First-principles data

With PBE, we obtain for BaSrRu2O6 (Imm2, #44) (biaxially strained by +2% in the (001) plane) a density of electronic states g(E) within roughly 0.2 eV on either side of the Fermi level of 0.433 states/eV per atom, an electron spin polarization in an energy window around EF of -20.31 % and a maximum local spin moment of 1.219 μB. Calculations on Mg2PCl (R3m, #160) (biaxially strained by -1.2% in the (0001) plane) with PBE yield a frequency of the lowest Γ-point optical mode (negative values denote imaginary frequencies) of 64.94 cm^-1. Calculations on cubic Laves phase ZrIr2 with WC yield a volume per atom of 16.6 Å^3/atom. When it is measured, the volume is 16.61 Å³/atom (diffraction). With PBE+U, we obtain for Ba3PtVO6 (R-3c, #167) a net spin moment of 0.00 μB per atom. With LDA, we obtain for InFeO3 (R3c, #161) (FM) a calculated Eg of 0.00 eV. Calculations on InGaP2 (P3m1) with PBE0@PBE yield a calculated minimum direct energy gap of 2.133 eV. Experiment gives Ga0.5In0.5P (alloy, F-43m) a band gap of 1.98 eV. With PBE, we obtain for Ti2SiN4 (Cc, #9) (remark: doubtful: it relaxed to a cell whose proportions differ from the given one's by over 8%) a formation energy from the elements of -1.16 eV per atom. Calculations on BaCaMg4P4 (P2/m) (+1% biaxial strain in the (100) plane) with PBE+D3 yield a calculated minimum direct energy gap of 1.523 eV. Calculations on Ga2Al2P3As (Amm2, #38) with HSE03 yield a calculated minimum direct energy gap of 2.045 eV. Calculations on Al4P2AsSb (Pmm2, #25) (+1.5% [100] uniaxial strain) with GW (G0W0@PBE) yield a calculated minimum direct energy gap of 1.467 eV. Calculations on Ta2O5 (Pmmn, #59) (+0.75% [010] uniaxial strain) with PBEsol yield a volume per atom of 13.9 Å^3/atom. When unstrained Ta2O5 (Pmmm) is measured, the volume is 12.73 Å³/atom (diffraction). Calculations on a two-dimensional crystal of MoW3S2Se6 (strained +2% along both in-plane axes) with PBEsol yield a strain energy of 11.09 meV/atom and a mean in-plane stress (σxx + σyy)/2 (negative in compression) of 2.902 N/m. Calculations on Ag (Fm-3m, #225) with AM05 yield an avg. Fermi velocity vF of 14.11 10⁵ m/s. With PBE+U, we obtain for Ba2Cu2VO5 (Cmmm) a lattice parameter along the a axis of 4.161 angstrom, a cell length b of 19.28 angstrom and a c of 3.952 angstrom. With PBE, we obtain for TaV2MoO6 (R3, #146) a formation energy from the elements of -2.12 eV per atom. Calculations on Zn5S3SeTe (Imm2, #44) (-1.5% biaxial strain parallel to (001), zero out-of-plane strain) with r2SCAN (remark: doubtful) yield a hole eff. mass (directional harmonic avg.) of 0.472 m0. With PBE, we obtain for Y3Sc3AlN7 (R3m, #160) a crystal density of 5.016 g cm⁻³, an average nearest-neighbour interatomic distance of 2.293 angstrom, a lattice parameter along the a axis of 3.286 angstrom, a c of 55.93 angstrom and an average of the 6 shortest interatomic distances from the Al site of 2.202 angstrom. Calculations on Mg3Zn5O8 (Pm, #6) (Pm ordered phase, 54% dissimilar pairs) with PBEsol yield an energy relative to the Pm ordering with 42% unlike pairs of -1.498 meV/atom. With PBE, we obtain for Ta2Nb2AsBi3 (C2, #5) (biaxially strained by +2% in the (001) plane) a density of electronic states g(E) within roughly 0.2 eV on either side of the Fermi level of 0.298 states/eV per atom. With r2SCAN, we obtain for Ti2HgN2 (P4mm, #99) a volume per atom of 16.5 Å^3/atom. With EAM (force field), we obtain for Ta6Co7 (R-3m) a Voigt–Reuss–Hill shear modulus of 50.73 GPa, a Young's modulus (Voigt–Reuss–Hill average) of 138.4 GPa, an elastic stiffness coefficient c11 of 256.8 GPa, an elastic stiffness coefficient c12 of 139.6 GPa, an elastic stiffness coefficient c13 of 113.0 GPa and an elastic stiffness coefficient c33 of 286.5 GPa. Calculations on MgGe3Zn2O6 (P3m1, #156) with rVV10 yield a volume per atom of 14.8 Å^3/atom. With PBEsol, we obtain for SrMnBi2 (I-4m2) (+0.75% uniaxial strain along [110]) a mean transverse strain ε_trans of -0.197 %. Calculations on CsSn2AsBr2 (P-6m2, #187) with PBE yield a frequency of the lowest Γ-point optical mode (negative values denote imaginary frequencies) of 33.91 cm^-1.